DFT results

* Ba3P4O13 (P1): r2SCAN atomic volume 15.8 Å³ per atom; vs lab value: Ba3P4O13 (P-1): volume 15.02 Å³/atom (293 K, diffraction)
* TiVCSe (P-3m1, No. 164): PBE crystallographic density D<sub>x</sub> 6.10 g/cm3, decomposition energy ΔE<sub>d</sub> (compound minus competing phases) 85 meV per atom, cohesive energy per atom 6.10 eV/atom, density of states at the Fermi level 0.43 per eV per atom
* Sc<sub>2</sub>CF<sub>2</sub> (R-3m, No. 166): r2SCAN+rVV10 computed difference between the minimum direct gap and the fundamental band gap of the freestanding monolayer 0.44 eV, isolated-layer ionization energy IE (work function if metallic) 4.99 eV, work function difference ΔΦ between the two faces of a free-standing layer 0.00 eV, computed E<sub>g</sub>(monolayer) − E<sub>g</sub>(bulk) 0.07 eV, net magnetic moment per unit area of a freestanding monolayer 0 μB per nm²
* Ag2CuNbSe4 (P-42m): vdW-DF-cx computed E<sub>g</sub> 1.24 eV
* cobalt tetraboride (CoB<sub>4</sub>) (Pnnm, No. 58): r2SCAN maximum local moment m<sub>max</sub> 0.94 μB, saturation magnetisation μ_0M_s 0.38 T, absolute spin polarisation at the Fermi level 31 %, min(E<sub>non</sub>-FM) − E<sub>FM</sub> 12 meV per magnetic atom
* KNaMo<sub>2</sub>O<sub>6</sub> (Fm-3m, No. 225): PBE crystallographic density D<sub>x</sub> 4.82 g/cm3, decomposition energy ΔE<sub>d</sub> (compound minus competing phases) 35 meV per atom, cohesive energy per atom 5.35 eV/atom, density of states at the Fermi level 0.22 per eV per atom
* CaSnAs<sub>2</sub> (I-42d, No. 122): PBE computed smallest direct band-gap energy E<sub>g</sub>,dir 0.76 eV
* BaMg2F6 (P4/mmm): HSE06 computed E<sub>g</sub> 9.39 eV
* Mn<sub>2</sub>GeS<sub>4</sub> (Pnma, No. 62): r2SCAN formation energy -0.81 eV/atom
* Mg<sub>3</sub>Cr<sub>2</sub>Tc<sub>3</sub>O<sub>12</sub> (R3, No. 146): r2SCAN+U magnetization M 0.00 μ_B/atom
* iron(II) telluride (FeTe) (I-4m2, No. 119): r2SCAN magnetization M 0.00 μ_B/atom
* Nd<sub>2</sub>Cu<sub>2</sub>O<sub>5</sub> (Pbam, No. 55): r2SCAN (remark: 4f moments left out) magnetization M 0.00 μ_B/atom